BaSr2As2 [P-3m1]
functional: r²SCAN
V/N: 36.5 Å³/atom

CdZn4O5 [Pmn21]
functional: r²SCAN
V/N: 12.2 Å³/atom

ZnScN [Pbcm]
functional: r²SCAN
total magnetic moment per atom: 0.00 μB/atom

NbWFe₄ (112̄3) [P6₃mc]
functional: r²SCAN
surface energy per unit area: 2.89 J m-2

YPdRuO₅ [Pnnm]
functional: r²SCAN
density: 6.51 g/cm^3
E_hull (compound itself excluded from the hull): 126 meV atom⁻¹
energy of cohesion: 5.34 eV/atom

Th₂Fe₉Si (101̄1) [P3m1]
functional: r²SCAN
surface energy per unit area: 1.91 J m-2

Sr₂TiSiO₆ [P4/mmm]
functional: r²SCAN
V/N: 10.9 Å³/atom

B3 LiCl
functional: r2SCAN+rVV10
formation energy: -2.10 eV/atom
lab value: LiCl (Fm-3m): formation enthalpy = -408.6 kJ/mol (298 K)

Na₂CrN₂ [Ibam]
functional: GGA-PBEsol
density: 3.23 g/cm^3
E_hull (compound itself excluded from the hull): 29 meV atom⁻¹
DOS(EF): 0.65 per eV per atom

Ta₂B₂C [P6̄m2]
functional: r²SCAN
V/N: 10.0 Å³/atom

Fe₇Al₄Ge₆ [Im3̄m]
functional: r²SCAN
largest site-resolved magnetic moment: 2.02 μ_B
saturation magnetisation μ_0M_s: 0.49 T
magnitude of the spin polarisation P at the Fermi energy: 72 %

Ti₅SiSb₂ [Cmcm]
functional: r²SCAN
V/N: 17.7 Å³/atom

Ti₂MoAs₅ [Cm]
functional: r2SCAN+rVV10
total magnetic moment per atom: 0.00 μB/atom

Zr₂SiN₄ [P4̄m2]
functional: r²SCAN
formation energy: -1.47 eV/atom

Nb₃SbS₆ [P6₃22]
functional: r2SCAN+rVV10
total magnetic moment per atom: 0.00 μB/atom

W₅N₆ [P6₃/mcm], no spin
functional: r²SCAN
density: 14.41 g/cm^3
energy of cohesion: 6.74 eV/atom
DOS(EF): 0.07 per eV per atom

FeAlGe2 [P42/mnm]
functional: r²SCAN
V/N: 16.3 Å³/atom

BaV8O20 [P2]
functional: r2SCAN+U
rigidity modulus: 17 GPa
modulus of elasticity: 44 GPa

Re₃Co [Pm3̄n]
functional: GGA-PBEsol
total magnetic moment per atom: 0.00 μB/atom

Zn₃Ta₂O₈ [C2/c]
functional: r²SCAN
rigidity modulus: 46 GPa
modulus of elasticity: 123 GPa

BaAl(BO3)F2 [P63/m]
functional: HSE06
calculated Eg^dir: 8.52 eV
lab value: BaAl(BO3)F2 (P-62c): optical gap = 7.52 eV (UV absorption edge)

Nb6Si [C2/m]
functional: r²SCAN
formation energy: -0.23 eV/atom

ZnPdScF₇ [P2₁/c]
functional: r²SCAN
calculated Eg^dir: 1.37 eV

AgGe₂P₃ [Imm2]
functional: a learned potential, on a structure that the potential relaxed and DFT didn't
volume of the MLFF-optimized structure without DFT optimization: 20.52 Å³/atom
E_f (MLIP energy and geometry, not DFT-relaxed): 0.023 eV/atom
MLIP energy above competing phases (MLIP-relaxed structure, no DFT relaxation): 58 meV atom⁻¹